DFT results

W$_{2}$MoS$_{3}$Se$_{3}$ [#8], +1.5% biaxial strain in the (001) plane by PBE+D3(BJ) -> mean atomic volume 19.0 Å³/atom
Hf4ZrO10 [C2/m] by PBE (remark: doubtful) -> m$_{e}$* 1.21 mₑ
alpha-Ti, +1.5% uniaxial strain along [1-100], other dimensions held by PBE -> ⟨d$_{NN}$⟩ 2.878 Å, shortest Ti–neighbor distance in the first coordination shell 2.878 Å, first-shell Ti bond distance (max.) 2.971 Å
InGaAlN3 [Cc], +2.4% biaxial strain in the (100) plane by PET-OMAD-S (machine-learned potential) -> energy difference ΔE with respect to the unstrained lattice 13.59 meV per atom, average in-plane stress (tensile positive) 7.338 GPa
CuPt-ordered In$_{2}$PAs, -1.5% biaxial strain in the (0001) plane by PET-OMAD-S+D3(BJ) (machine-learned potential) -> energy difference ΔE with respect to the unstrained lattice 4.605 meV per atom, average in-plane stress (tensile positive) -1.952 GPa
Pd$_{2}$Au [#63], at 8 GPa by WC -> computed band-gap energy 0.00 eV
Ba3BPO3 [P63/mmc], -1% biaxial strain in the (0001) plane by PBEsol -> computed E$_{g}$^dir 1.698 eV
Ti4Co5Ni [P4/mmm] by PBEsol -> lattice parameter a 2.982 Å, unit cell dimension c 13.63 Å, calculated density 7.467 g/cc, ⟨d$_{NN}$⟩ 2.484 Å
GeO$_{2}$ [#15] by rSCAN -> computed band-gap energy 3.99 eV; vs experiment: GeO2 (rutile, P42/mnm): optical gap 5.35 eV (direct-allowed transition)
NaYF4 [R-3m] by PBEsol (remark: doubtful) -> harmonic mean of the directional hole effective masses 2.190 mₑ
AuBiH$_{4}$ [#65], at 3 GPa by LDA -> computed band-gap energy 0.00 eV
Na3PS4 [P-421c], at 3 GPa by HSE06@PBE -> computed band-gap energy 3.08 eV
macedonite (PbTiO$_{3}$) by LDA -> mean atomic volume 12.0 Å³/atom; vs experiment: volume 12.63 Å³/atom (diffraction)
Ir$_{3}$Ni$_{3}$GeSi$_{2}$ [#174] by PBE -> calculated density 12.68 g/cc, ⟨d$_{NN}$⟩ 2.351 Å, lattice parameter a 6.011 Å, unit cell dimension c 3.689 Å, average Ir-site bond length (11 nearest neighbors) 2.696 Å
MoSeTe, 2D form, +2.4% uniaxial strain in its plane, at right angles to a shortest lattice vector by LDA -> ionization potential 5.34 eV
Ti$_{2}$Ga [#194], +2% uniaxial strain along [11-20] by PBE -> ⟨ε$_{⊥}$⟩ -0.546 %
alpha-Zr [#194], +3% biaxial strain in the (10-10) plane by r2SCAN -> mean atomic volume 24.4 Å³/atom; vs experiment: unstrained Zr (P63/mmc): volume 23.28 Å³/atom (diffraction)
GeSn2N4 [P21/m], +3.6% shear strain between [100] and [010] by r²SCAN+D3(BJ) -> energy difference ΔE with respect to the unstrained lattice 2.149 meV per atom, shearing stress 1.270 GPa
AgCrSe$_{2}$ [#160] by PBE+rVV10L+U -> maximum local spin moment 3.233 μ_B; vs experiment: ordered moment 2.53 μB (hexagonal delafossite-type, polar R3m, for Cr, 1.5 K, neutron powder diffraction)
TaCu [#187] by PBEsol -> density of states within about 0.2 eV of the Fermi energy 0.616 states/eV per atom, average electron speed at the Fermi level 4.834 10⁵ m/s
PbZnSeTe [#160] by PET-MAD-S 1.6 (machine-learned potential) -> mean atomic volume 33.8 Å³/atom
Hf$_{2}$Ta$_{3}$C$_{5}$ [#166], -1% uniaxial strain along [1-100] by PBEsol -> ⟨ε$_{⊥}$⟩ 0.221 %
InAlO$_{3}$ [#194], at 3 GPa by HSE06@PBE -> computed E$_{g}$^dir 4.459 eV
Sr$_{2}$TiNbO$_{6}$ [#123], -3% biaxial strain in the (001) plane by r2SCAN -> lattice parameter a 5.447 Å, unit cell dimension c 4.054 Å, calculated density 5.687 g/cc, ⟨d$_{NN}$⟩ 2.099 Å, shortest O–neighbor distance in the first coordination shell 1.908 Å, first-shell O bond distance (max.) 2.027 Å
Li$_{2}$HfTeO$_{6}$ [#146] by r2SCAN (remark: doubtful: two programs disagree under PBEsol) -> harmonic mean of the directional hole effective masses 2.407 mₑ
TlGaF$_{4}$ [#119] by HSE06@PBE -> computed band-gap energy 4.39 eV
HfZrS$_{4}$ [#10] by PBE+D3(BJ) (remark: doubtful) -> ε(0) 34.4
LaTaO$_{4}$ [#115], on the lattice of YTaO4 by GW (G0W0 from PBE) -> computed E$_{g}$^dir 2.921 eV
K$_{4}$SnS$_{4}$ [#215], +0.75% biaxial strain in the (001) plane by PBE0@PBE -> computed E$_{g}$^dir 3.576 eV
W$_{2}$GeSi$_{3}$ [#109], +2% uniaxial strain along [001], other dimensions held by r²SCAN+rVV10 -> density of states within about 0.4 eV of the Fermi energy 0.142 states/eV per atom
LiVF$_{3}$ [#148] by PBEsol -> formation energy from the elements -2.64 eV per atom
LuNi$_{2}$B$_{2}$C [#139] by SevenNet-0 (machine-learned potential) -> mean atomic volume 10.6 Å³/atom